matlockite-type BaFI (P4/nmm, No. 129)
functional: DFT-PBEsol
shear modulus (Hill average): 16.98 GPa
Young's modulus (Hill average): 43.61 GPa
elastic constant C11: 60.56 GPa
elastic constant C12: 24.87 GPa
elastic constant C13: 27.17 GPa
measured: C11 = 55.8 GPa (sound velocities)

RuPtAgAl (F-43m, No. 216)
functional: PET-OMAD-S (machine-learned potential)
shear modulus (Hill average): 53.74 GPa
Young's modulus (Hill average): 147.9 GPa
elastic constant C11: 233.0 GPa
elastic constant C12: 182.5 GPa
elastic constant C44: 88.60 GPa
Poisson's ratio (Hill average): 0.376

SrCaW2O8 (I-4, No. 82)
functional: PET-OMAD-S (machine-learned potential)
shear modulus (Hill average): 31.46 GPa
Young's modulus (Hill average): 82.81 GPa
highest zone-centre vibration of the computed cell: 904.4 cm⁻¹
energy of mixing from CaWO4 and SrWO4 in the I41/a structure: 7.325 meV/atom
Poisson's ratio (Hill average): 0.316
longitudinal speed of sound in a polycrystal: 4.299 km/s

Hg4SeS3 (P-43m)
functional: DFT-PBEsol
shear modulus (Hill average): 15.04 GPa
Young's modulus (Hill average): 41.52 GPa
highest zone-centre vibration of the computed cell: 260.8 cm⁻¹
energy of mixing from HgS and HgSe in the F-43m structure: 3.943 meV/atom
Poisson's ratio (Hill average): 0.380
longitudinal speed of sound in a polycrystal: 3.179 km/s

niobium iron antimonide (NbFeSb) (F-43m, No. 216)
functional: DFT-PBEsol
shear modulus (Hill average): 87.32 GPa
Young's modulus (Hill average): 226.2 GPa
elastic constant C11: 342.0 GPa
elastic constant C12: 105.4 GPa
elastic constant C44: 71.13 GPa

Nb4Al2CN (P-3m1)
functional: PET-MAD-S 1.6 (machine-learned potential)
shear modulus (Hill average): 113.5 GPa
Young's modulus (Hill average): 281.1 GPa
elastic constant C11: 314.5 GPa
elastic constant C12: 103.0 GPa
elastic constant C13: 120.6 GPa
elastic constant C33: 296.7 GPa

rock-salt PbTe (Fm-3m)
functional: PET-OMAD-S (machine-learned potential)
shear modulus (Hill average): 19.82 GPa
Young's modulus (Hill average): 50.95 GPa
elastic constant C11: 114.9 GPa
elastic constant C12: 1.93 GPa
elastic constant C44: 8.03 GPa
highest zone-centre vibration of the computed cell: 71.52 cm⁻¹
measured: shear modulus = 21.1 GPa (300 K, ultrasonic pulse-echo), Young's modulus = 54.1 GPa (300 K, ultrasonic pulse-echo), C11 = 108 GPa (303.2 K, measured by Houston et al.), C12 = 7.7 GPa (300 K), C44 = 13.43 GPa (single crystal, 303.2 K)

CaCd2Sb2 (P-3m1, No. 164)
functional: DFT-PBEsol
shear modulus (Hill average): 20.15 GPa
Young's modulus (Hill average): 52.56 GPa
elastic constant C11: 82.40 GPa
elastic constant C12: 33.81 GPa
elastic constant C13: 25.72 GPa
elastic constant C33: 69.74 GPa

thortveitite-type indium disilicate
functional: PET-OMAD-S (machine-learned potential)
shear modulus (Hill average): 61.22 GPa
Young's modulus (Hill average): 162.6 GPa
Poisson's ratio (Hill average): 0.328
longitudinal speed of sound in a polycrystal: 6.931 km/s
transverse speed of sound in a polycrystal: 3.505 km/s
elastic Debye temperature: 510.2 K

NaInSe2 (R-3m, No. 166)
functional: DFT-PBEsol
shear modulus (Hill average): 25.37 GPa
Young's modulus (Hill average): 63.40 GPa
elastic constant C11: 88.99 GPa
elastic constant C12: 29.81 GPa
elastic constant C13: 22.39 GPa

double perovskite cesium silver indium bromide (Fm-3m, No. 225)
functional: DFT-PBEsol
shear modulus (Hill average): 10.95 GPa
Young's modulus (Hill average): 29.16 GPa
elastic constant C11: 46.09 GPa
elastic constant C12: 20.16 GPa
elastic constant C44: 9.78 GPa
Poisson's ratio (Hill average): 0.331

chalcopyrite-type zinc germanium phosphide
functional: PET-OMAD-S (machine-learned potential)
shear modulus (Hill average): 47.01 GPa
Young's modulus (Hill average): 118.0 GPa
elastic constant C11: 122.7 GPa
elastic constant C12: 60.35 GPa
elastic constant C13: 58.39 GPa
elastic constant C33: 122.6 GPa

ordered In0.5Ga0.5N (P3m1, No. 156), -2% isotropic strain within the (0001) plane
functional: DFT-PBEsol
shear modulus (Hill average): 71.91 GPa
Young's modulus (Hill average): 189.6 GPa
elastic constant C11: 273.4 GPa
elastic constant C12: 127.8 GPa
elastic constant C13: 104.3 GPa

SrZnSbF (P4/nmm)
functional: DFT-PBEsol
shear modulus (Hill average): 10.48 GPa
Young's modulus (Hill average): 29.42 GPa
elastic constant C11: 100.9 GPa
elastic constant C12: 32.50 GPa
elastic constant C13: 34.97 GPa
elastic constant C33: 61.15 GPa

K2HI (P4/mmm, No. 123)
functional: DFT-PBEsol
shear modulus (Hill average): 7.04 GPa
Young's modulus (Hill average): 17.77 GPa
highest zone-centre vibration of the computed cell: 332.8 cm⁻¹
Poisson's ratio (Hill average): 0.263
longitudinal speed of sound in a polycrystal: 3.074 km/s
transverse speed of sound in a polycrystal: 1.743 km/s

GaBP2 (P-4m2), +1% biaxial strain in the (001) plane
functional: DFT-PBEsol
shear modulus (Hill average): 82.16 GPa
Young's modulus (Hill average): 197.7 GPa
elastic constant C11: 221.6 GPa
elastic constant C12: 32.37 GPa
elastic constant C13: 69.62 GPa

tetragonal lanthanum vanadate (I41/amd, No. 141)
functional: DFT-PBEsol
shear modulus (Hill average): 34.84 GPa
Young's modulus (Hill average): 95.05 GPa
elastic constant C11: 199.3 GPa
elastic constant C12: 38.72 GPa
elastic constant C13: 78.04 GPa

AlB2N2P (P3m1, No. 156)
functional: PET-OMat-S (machine-learned potential)
shear modulus (Hill average): 66.76 GPa
Young's modulus (Hill average): 179.8 GPa
elastic constant C11: 306.6 GPa
elastic constant C12: 154.1 GPa
elastic constant C13: 63.68 GPa
elastic constant C33: 608.2 GPa

CrB-type ScSi (Cmcm)
functional: PET-OMAD-S (machine-learned potential)
shear modulus (Hill average): 69.78 GPa
Young's modulus (Hill average): 170.7 GPa
Poisson's ratio (Hill average): 0.223
longitudinal speed of sound in a polycrystal: 7.542 km/s
transverse speed of sound in a polycrystal: 4.503 km/s
elastic Debye temperature: 570.2 K

ordered Cs0.75K0.25Cl (Pm-3m, No. 221)
functional: DFT-PBE
shear modulus (Hill average): 6.63 GPa
Young's modulus (Hill average): 17.06 GPa
highest zone-centre vibration of the computed cell: 116.9 cm⁻¹
energy of mixing from KCl and CsCl in the Fm-3m structure: 25.04 meV/atom
Poisson's ratio (Hill average): 0.287
longitudinal speed of sound in a polycrystal: 2.772 km/s

ordered Ta0.5Nb0.5P (P4/mmm, No. 123)
functional: PET-OMAD-S (machine-learned potential)
shear modulus (Hill average): 56.05 GPa
Young's modulus (Hill average): 153.0 GPa
elastic constant C11: 259.9 GPa
elastic constant C12: 207.6 GPa
elastic constant C13: 95.24 GPa
elastic constant C33: 380.8 GPa

α-quartz silica (P3221, No. 154)
functional: DFT-PBEsol
shear modulus (Hill average): 39.46 GPa
Young's modulus (Hill average): 83.81 GPa
elastic constant C11: 75.32 GPa
elastic constant C12: 5.51 GPa
elastic constant C13: 8.47 GPa
measured: shear modulus = 45.6 GPa (quartz), Young's modulus = 76 GPa (quartz, single crystal, whisker, tensile along whisker axis), C11 = 86.8 GPa (296 K, ultrasonic pulse-echo), C12 = 6.72 GPa (α-quartz, single crystal, 298 K, isothermal, constant field), C13 = 11.91 GPa (alpha quartz, single crystal)

hcp Y (P63/mmc), at 1 GPa
functional: PET-OMAD-S (machine-learned potential)
shear modulus (Hill average): 21.66 GPa
Young's modulus (Hill average): 54.69 GPa
elastic constant C11: 66.48 GPa
elastic constant C12: 21.49 GPa
elastic constant C13: 25.51 GPa
elastic constant C33: 67.79 GPa
measured: Y (P63/mmc) at ambient pressure: C11 = 77.9 GPa, C12 = 28.5 GPa (single crystal, 300 K); Y (hcp, P63/mmc) at ambient pressure: Young's modulus = 63.5 GPa (298 K), C13 = 21 GPa (single crystal, 350 K), C33 = 76.9 GPa (single crystal, 300 K); Y (α, P63/mmc) at ambient pressure: shear modulus = 25.5 GPa

L12 CuAu3, in the unit cell of LiAu3
functional: PET-OMAD-S (machine-learned potential)
shear modulus (Hill average): 32.63 GPa
Young's modulus (Hill average): 91.25 GPa
elastic constant C11: 181.2 GPa
elastic constant C12: 133.2 GPa
elastic constant C44: 40.07 GPa
Poisson's ratio (Hill average): 0.398

lonsdaleite (carbon)
functional: PET-OMAD-S (machine-learned potential)
shear modulus (Hill average): 491.3 GPa
Young's modulus (Hill average): 1067 GPa
elastic constant C11: 1122 GPa
elastic constant C12: 133.4 GPa
elastic constant C13: 18.92 GPa
elastic constant C33: 1277 GPa
measured: C (diamond, Fd-3m): shear modulus = 530 GPa, Young's modulus = 1141 GPa (indenter tip)

TiW2CN2 (P-6m2, No. 187)
functional: SevenNet-0 (machine-learned potential)
shear modulus (Hill average): 79.85 GPa
Young's modulus (Hill average): 223.2 GPa
elastic constant C11: 444.7 GPa
elastic constant C12: 301.7 GPa
elastic constant C13: 280.4 GPa
elastic constant C33: 713.5 GPa

gallium phosphide (GaP)
functional: PET-OMAD-S (machine-learned potential)
shear modulus (Hill average): 45.00 GPa
Young's modulus (Hill average): 113.3 GPa
elastic constant C11: 118.9 GPa
elastic constant C12: 58.17 GPa
elastic constant C44: 58.56 GPa
Poisson's ratio (Hill average): 0.259
measured: shear modulus = 56.5 GPa, Young's modulus = 139 GPa (polycrystal, 298 K), C11 = 140.5 GPa (298 K), C12 = 62.1 GPa (298 K), C44 = 70.33 GPa (single crystal, 300 K), Poisson's ratio = 0.31 (single crystal)

HfNi2Si2 (I4/mmm, No. 139)
functional: PET-OMAD-S (machine-learned potential)
shear modulus (Hill average): 68.71 GPa
Young's modulus (Hill average): 182.3 GPa
elastic constant C11: 242.4 GPa
elastic constant C12: 125.0 GPa
elastic constant C13: 148.8 GPa
elastic constant C33: 254.5 GPa

spinel cadmium aluminate
functional: DFT-PBEsol
shear modulus (Hill average): 68.63 GPa
Young's modulus (Hill average): 183.4 GPa
elastic constant C11: 239.3 GPa
elastic constant C12: 160.4 GPa
elastic constant C44: 99.43 GPa

boron arsenate (BAsO4) (I-4, No. 82), in the unit cell of BPO4
functional: PET-OMAD-S (machine-learned potential)
shear modulus (Hill average): 44.47 GPa
Young's modulus (Hill average): 110.8 GPa
elastic constant C11: 135.3 GPa
elastic constant C12: 7.07 GPa
elastic constant C13: 65.93 GPa
elastic constant C33: 120.8 GPa

AlNbC2 (P-6m2, No. 187)
functional: PET-OMAD-S (machine-learned potential)
shear modulus (Hill average): 99.48 GPa
Young's modulus (Hill average): 259.1 GPa
elastic constant C11: 419.2 GPa
elastic constant C12: 115.2 GPa
elastic constant C13: 101.9 GPa
elastic constant C33: 494.1 GPa

InAl3N2As2 (P-4m2, No. 115)
functional: PET-OMAD-S (machine-learned potential)
shear modulus (Hill average): 39.09 GPa
Young's modulus (Hill average): 104.7 GPa
elastic constant C11: 165.5 GPa
elastic constant C12: 88.76 GPa
elastic constant C13: 90.46 GPa
elastic constant C33: 119.7 GPa